P13C2 (#166); HISS; volume per atom 16 Å^3/atom
Mn4Se3S (P-43m); SevenNet-0 (machine-learned potential) (remark: not the ground state); volume per atom 25 Å^3/atom
B5PAs3Sb (R3m), +1% biaxial strain in the (10-10) plane; MACE-MPA-0 (machine-learned potential); volume per atom 14 Å^3/atom
In4GaN5 (#82), +1.2% isotropic strain within the (001) plane; r2SCAN+D4; volume per atom 15 Å^3/atom
palmierite-type Sr3V2O8, uniaxially strained by +0.75% along [1-100]; GGA-PBEsol; volume per atom 14 Å^3/atom [experiment: unstrained Sr3V2O8 (R-3m): volume 14.10 Å³/atom (diffraction)]
TiCr2AlC2 (#194), 10 GPa; SevenNet-0 (machine-learned potential); volume per atom 11 Å^3/atom
MnNi3S4 (#215); vdW-DF-C09; volume per atom 16 Å^3/atom
ZnCd2S2Se (#107); GGA-PBEsol; volume per atom 20 Å^3/atom
In2AlPAs2 (#156), 3 GPa; GGA-PBEsol; volume per atom 24 Å^3/atom
Ce2O2Cl5 (#65), -0.75% isotropic strain within the (010) plane; r2SCAN+D3(BJ)-ATM; volume per atom 26 Å^3/atom
BaSrMgS2I2 (#65); GGA-PBEsol; volume per atom 30 Å^3/atom
Tl2MgBr2Cl2 (I4/mmm); HSE; volume per atom 30 Å^3/atom
TaWMo4CuIr (#25), +2% isotropic strain within the (010) plane; HISS; volume per atom 16 Å^3/atom
InGa4N5 (Cm), at 1.5 GPa; GFN1-xTB (tight binding); volume per atom 13 Å^3/atom
La8P4Se2S (C2/m); GGA-PBEsol; volume per atom 28 Å^3/atom
Hf3Zr3Ta2N2 (#69); PET-OMAD-S (machine-learned potential); volume per atom 17 Å^3/atom
Ge7Si (#115); GGA-PBEsol; volume per atom 22 Å^3/atom
ReMoPBi3 (#8); MACE-MPA-0 (machine-learned potential); volume per atom 22 Å^3/atom
Ge3Sn3Si2 (#8), +1.5% isotropic strain within the (001) plane; GGA-PBEsol; volume per atom 27 Å^3/atom
HfPdPb (#216); GGA-PBEsol; volume per atom 21 Å^3/atom
RbF (#160); PET-MAD-S 1.6 (machine-learned potential); volume per atom 22 Å^3/atom [experiment: RbF (Fm-3m): volume 22.43 Å³/atom (diffraction)]
LiScRhPt (#216); OFR2; volume per atom 15 Å^3/atom
Ba2CPNIBr (#6); r²SCAN; volume per atom 33 Å^3/atom
RuAl2 (I4/mmm), +0.5% uniaxial strain along [001]; MACE-MPA-0 (machine-learned potential); volume per atom 14 Å^3/atom